## IrN2PdSr2 (space group Pmmm)
SCAN+rVV10 results
ΔE_f: -0.69 eV atom⁻¹

## In6AlAs6Bi (space group R3m)
DFT (PBEsol) results
bulk modulus B_0: 53 GPa

## IMgSbSe2 (space group C2/m)
DFT (PBEsol) results
CBM effective mass: 0.26 mₑ

## Cd2Cl7Tl3 (space group I4/mmm)
DFT (PBEsol) results
remark: doubtful
harmonic average of the effective mass of holes over crystal directions: 0.987 mₑ

## ordered Fe2Ga2Si0.5Ge0.5 (space group C2/m)
optB86b-vdW results
remark: not the ground state; doubtful: it includes the strain energy of another functional's geometry
ΔE_mix vs. P-3m1 Fe2Ga2Ge and P-3m1 Fe2Ga2Si: 12.94 meV atom⁻¹

## PtRu (space group P4/mmm), +2.25% [100]/[001] shear strain
PET-OMAD-S (machine-learned potential) results
E(ε) − E(0): 4.463 meV atom⁻¹
shear component of the stress tensor: 4.465 GPa

## KInCl3 (space group R3), -0.5% biaxial strain in the (0001) plane
HSEsol results
computed energy gap: 2.94 eV

## F2IK (space group P6_3/mmc), biaxially strained by +3% in the (10-10) plane
DFT (PBEsol) results
softest optical mode frequency at q = 0 (negative if unstable): -28.25 1/cm

## Br6In2LaNa (space group R3)
DFT (r2SCAN) results
remark: without LO-TO splitting
maximum zone-center phonon frequency (no LO-TO splitting): 159 1/cm

## AlCuPt2 (space group Pmmm)
DFT (PBEsol) results
remark: without LO-TO splitting
maximum zone-center phonon frequency (no LO-TO splitting): 298 1/cm

## VIrSn (space group F-43m)
PET-OMat-S (machine-learned potential) results
isotropic shear modulus μ (Hill approximation): 32.70 GPa
modulus of elasticity (Hill average): 91.31 GPa
C11: 202.2 GPa
C12: 119.0 GPa
C44: 27.80 GPa
ν (Hill average): 0.396

## Al3Sc2Zn (space group P6_3/mmc)
DFT (LDA) results
near-Fermi-level density of states (DOS, window half-width ≈ 0.4 eV): 0.694 states/eV per atom

## C3Hf2Nb (space group P-3m1)
MACE-MPA-0 (machine-learned potential) results
softest optical mode frequency at q = 0 (negative if unstable): 116.6 1/cm

## RuTiV2 (space group F-43m), at 3 GPa
HISS results
cell volume per atom: 13.3 Å³ per atom

## IrMgNiSc (space group F-43m)
r2SCAN+rVV10 results
near-Fermi-level density of states (DOS, window half-width ≈ 0.2 eV): 0.351 states/eV per atom
mean Fermi velocity ⟨v_F⟩: 4.227 10⁵ m/s

## zinc-blende magnesium telluride
hybrid DFT (HSE06) results
computed direct band gap: 3.255 eV
observed: band gap = 3.6 eV

## FeInRh2 (space group P4/mmm)
hybrid DFT (HSE06) results
cell volume per atom: 15.0 Å³ per atom

## As5BIn4 (space group R3m), in the Ga4BAs5 lattice
r2SCAN+rVV10 results
near-Fermi-level density of states (DOS, window half-width ≈ 0.2 eV): 0.041 states/eV per atom

## ZnGeO3 (zinc metagermanate) (space group Amm2), [010] axis strained uniaxially by +0.8%
rigid-ion Morse (force field) results
E(ε) − E(0): 0.550 meV atom⁻¹
applied uniaxial stress (σ > 0 for tension): 1.582 GPa

## AlCaPt2Ti (space group I-4m2)
DFT (r2SCAN) results
softest optical mode frequency at q = 0 (negative if unstable): 105.6 1/cm

## Zr5W (space group C2/m), on the lattice of Ta5W
DFT (PBEsol) results
near-Fermi-level density of states (DOS, window half-width ≈ 0.2 eV): 1.205 states/eV per atom

## ordered Sn0.5Ge0.25Si0.25O2 (space group Cmmm)
DFT (LDA) results
ΔE_f: -2.21 eV atom⁻¹

## Fr2SnCl4 (space group I4/mmm)
DFT (r2SCAN) results
CBM effective mass: 0.28 mₑ

## 2H-tungsten ditelluride, [0001] axis strained uniaxially by -0.8%
vdW-DF-cx results
softest optical mode frequency at q = 0 (negative if unstable): 29.77 1/cm